Simulation summary

Compound	Symmetry	Case	Method	Result	experiment
B3P2As	#119	-	r2SCAN	a 3.263 Å; length of lattice vector c 13.86 Å	-
SnGeSb4Se8	-	2D form	PBE	a 4.060 Å; b 7.032 Å; geometric thickness (center to center of the outermost atoms) 10.75 Å	-
Ta2NbCN2	Amm2	Zr substituting for Ta, 12.5% Zr	PBEsol	a 2.922 Å; b 9.198 Å; length of lattice vector c 5.185 Å; mean dopant-site bond length (CN = 6) 2.228 Å; ΔV/V (per-atom volumes) 1.284 %	-
ordered Cd0.5Zn0.5Te	#156	-	PBEsol	a 4.423 Å; length of lattice vector c 14.65 Å	-
PdTeSe	#156	-	LDA	a 3.879 Å; length of lattice vector c 4.830 Å	-
Al6P5As	#6	-	PBEsol	a 6.740 Å; b 3.895 Å; length of lattice vector c 9.533 Å	-
Cu2GaAlO4	#58	-	PBEsol	a 5.054 Å; b 11.36 Å; length of lattice vector c 2.910 Å; crystallographic density Dx 5.723 g/cm³; mean NN distance 1.874 Å; shortest nearest-neighbor distance 1.849 Å	-
vanadium(III) oxychloride	#59	-	r2SCAN+D3(BJ)	a 3.321 Å; b 3.750 Å; length of lattice vector c 7.855 Å; crystallographic density Dx 3.477 g/cm³; mean NN distance 2.097 Å; mean layer spacing 7.855 Å	a = 3.78, b = 3.3, c = 7.91 Å (orthorhombic layered oxyhalide (FeOCl type), on the paper's own axes), density 3.44 g/cm³ (FeOCl type, 298 K, pycnometer)
Si5C2Ge2Sn	R3m	-	r2SCAN	a 3.631 Å; length of lattice vector c 46.07 Å	-
silica	#140	boron atom occupying a silicon lattice site, 1 in 8	r2SCAN+D3(BJ)	a 5.602 Å; length of lattice vector c 4.624 Å; mean dopant-site bond length (CN = 4) 1.499 Å; ΔV/V (per-atom volumes) -1.549 %	-
InGaAl2O6	#8	-	PBEsol	a 12.32 Å; b 3.069 Å; length of lattice vector c 5.894 Å	-
Li2VMoO4	#12	-	PBEsol	a 10.46 Å; b 2.750 Å; length of lattice vector c 4.764 Å; crystallographic density Dx 5.512 g/cm³; mean NN distance 2.022 Å; conventional unit cell angle β 98.62 °	-
rock-salt lead telluride	-	arsenic atom occupying a tellurium lattice site, 1 in 16	PBE	a 6.534 Å; mean dopant-site bond length (CN = 6) 3.090 Å; ΔV/V (per-atom volumes) -1.564 %	-
In2GaAlP4	#115	-	r2SCAN	a 4.009 Å; length of lattice vector c 11.39 Å	-
Hf2ZrTiO8	#6	-	PBEsol	a 5.323 Å; b 3.393 Å; length of lattice vector c 7.572 Å	-
Al4Hf2C5	R-3m	-	PBE	a 3.330 Å; length of lattice vector c 40.97 Å	-
Zn2CoGaN	#123	-	PBE	a 4.268 Å; length of lattice vector c 3.688 Å; crystallographic density Dx 6.758 g/cm³; mean NN distance 2.155 Å; avg. distance from Zn to its 2 NNs 2.134 Å	-
Co5Cu	#189	nickel atom occupying a copper lattice site, 16.7% Ni	PBEsol	a 4.261 Å; length of lattice vector c 3.996 Å; mean dopant-site bond length (CN = 12) 2.445 Å; ΔV/V (per-atom volumes) -0.199 %	-
MoRuSi	F-43m	-	r2SCAN	a 5.784 Å; crystallographic density Dx 7.728 g/cm³; mean NN distance 2.504 Å; shortest nearest-neighbor distance 2.504 Å	-
ordered Sn0.125Si0.375Ge0.5	#156	bismuth atom occupying a germanium lattice site (site 2 of 4), 1 in 16	LDA	a 3.990 Å; length of lattice vector c 13.25 Å; mean dopant-site bond length (CN = 4) 2.749 Å; ΔV/V (per-atom volumes) 2.067 %	-
HfTi3O8	P2	Nb substituting for Ti (site 2 of 3), 1 in 6	r2SCAN	a 4.669 Å; b 5.592 Å; length of lattice vector c 5.021 Å; mean dopant-site bond length (CN = 6) 2.018 Å; ΔV/V (per-atom volumes) 1.888 %	-
lautite (CuAsS)	Pnma	-	r2SCAN	a 11.34 Å; b 3.771 Å; length of lattice vector c 5.407 Å; crystallographic density Dx 4.898 g/cm³; mean NN distance 2.271 Å; shortest nearest-neighbor distance 2.269 Å	a = 11.356, b = 3.754, c = 5.453 Å (diffraction, on the paper's own axes); CuAsS (lautite, Pna21): density 4.878 g/cm³ (from X-ray cell)
W2MoS6	#1	tantalum atom occupying a molybdenum lattice site, 1 in 4	PBE+D3(BJ)	a 3.174 Å; b 6.225 Å; length of lattice vector c 8.404 Å; mean dopant-site bond length (CN = 6) 2.439 Å; ΔV/V (per-atom volumes) -0.148 %	-
ordered NiGe0.5Si0.5	#25	-	PBEsol	a 3.158 Å; b 3.223 Å; length of lattice vector c 4.756 Å; crystallographic density Dx 7.482 g/cm³; mean NN distance 2.343 Å; shortest nearest-neighbor distance 2.313 Å	-
Zn3SSe2	#186	-	PBE	a 3.976 Å; length of lattice vector c 19.59 Å; crystallographic density Dx 4.780 g/cm³; mean NN distance 2.416 Å; shortest nearest-neighbor distance 2.360 Å	-
Cu4SbAs	P4mm	Ge substituting for As, 1 in 4	PBE	a 3.932 Å; length of lattice vector c 6.051 Å; mean dopant-site bond length (CN = 9) 2.673 Å; ΔV/V (per-atom volumes) -0.240 %	-
ordered In0.5Ga0.5S	#160	mercury atom occupying an indium lattice site, 1 in 7	PBE+D3(BJ)	a 3.743 Å; length of lattice vector c 23.14 Å; mean dopant-site bond length (CN = 4) 2.579 Å; ΔV/V (per-atom volumes) -1.265 %	-
Al3S4	I41/amd	Pb substituting for Al (6-fold site), 1 in 12	PBEsol	a 7.227 Å; length of lattice vector c 10.02 Å; mean dopant-site bond length (CN = 6) 2.769 Å; ΔV/V (per-atom volumes) 4.724 %	-
zinc telluride	#181	arsenic atom occupying a tellurium lattice site, 8.33% As	r2SCAN	a 4.280 Å; length of lattice vector c 9.556 Å; mean dopant-site bond length (CN = 4) 2.446 Å; ΔV/V (per-atom volumes) -2.125 %	-
InGa2P3	P3m1	Ge substituting for Ga (site 1 of 2), 1 in 8	PBEsol	a 3.973 Å; length of lattice vector c 9.669 Å; mean dopant-site bond length (CN = 4) 2.413 Å; ΔV/V (per-atom volumes) 0.992 %	-
cobalt ditelluride	-	(010)-oriented slab, about 9 Å thick	PBE	a 3.939 Å; b 5.358 Å; mean NN distance 2.513 Å; geometric thickness (center to center of the outermost atoms) 8.173 Å	-
In4TeSe2S	P3m1	Al substituting for In (site 2 of 4), 1 in 16	PBE+D3(BJ)	a 4.052 Å; length of lattice vector c 16.73 Å; mean dopant-site bond length (CN = 4) 2.520 Å; ΔV/V (per-atom volumes) -1.138 %	-